- In5P4As [Imm2]: SevenNet-0 (machine-learned potential) elastic Debye temperature θ_D 263.1 K
- monoclinic Ta2W4C3N3 [#8]: PET-OMat-S (machine-learned potential) isotropic aggregate V_S 3.970 km s⁻¹, elastic Debye temperature θ_D 594.0 K
- rhombohedral InGaSc2O6 [#146]: SevenNet-l3i5 (machine-learned potential) bulk modulus B_0 172 GPa
- orthorhombic W3Ge2Si4 [#42]: DFT-PBE lattice constant a 4.624 Å, cell parameter along the b axis 13.87 Å, cell parameter along the c axis 8.009 Å, D_calc 10.46 g cm⁻³, avg. NN distance r_NN 2.624 Å, shortest interatomic distance 2.611 Å
- bcc Fe [#229]: BLYP V/N 12 A^3/atom; vs observed: volume 11.84 Å³/atom (diffraction)
- trigonal Zn3SSeTe [#156], (11-20)-oriented surface, 6.1 Å film: DFT-PBE ionization potential 5.6 eV
- BaSrF2Cl2 [Imma], Se substituting for Cl (9-fold site), 1 in 8: PBE+D3 (remark: doubtful: it includes the strain energy of another functional's geometry) ΔE_sub 3.5 eV
- hexagonal Hf3Rh3Si2Ge [#174]: PET-MAD-S 1.6 (machine-learned potential) (remark: doubtful: the cell and its end members may not have kept one structure) energy relative to the composition-weighted average of HfRhGe and HfRhSi in their P-62m forms -7.521 meV/atom
- tetragonal CoCu2 [#139], (110)-oriented surface, 8.7 Å film: RPBE vacuum work function 4.4 eV
- rhombohedral Sn2SiC [#160], (11-20)-oriented surface, 5.8 Å film: DFT-r2SCAN vacuum work function 4.7 eV
- TiNbGeSi3 [C2], (100) surface, 6.3 Å film: DFT-PBEsol vacuum work function 4.4 eV
- 2H-GaP, (10-10)-oriented surface, 6.6 Å film: PBE0@PBE theoretical VBM–CBM gap 2.9 eV; vs observed: GaP (P63mc): band gap 2.19 eV (nanostructure, film, 10 K, photoluminescence excitation)
- rhombohedral ScSbSe2Te [#160], 2D form, 3 layers: DFT (LDA) theoretical VBM–CBM gap 0.0 eV
- InN, (110)-cut slab, about 8 Å thick: DFT-PBEsol vacuum work function 4.5 eV
- rhombohedral ScZnInO4 [#160], neutral antisite Zn on the In sublattice, 28-atom cell, from the pure elements: DFT-PBEsol E_form 2.8 eV
- C40 TaSi2 [P6222], (0001) surface, 4.4 Å film: DFT-PBE (remark: doubtful: it includes the strain energy of another functional's geometry) specific surface energy 2.2 J m-2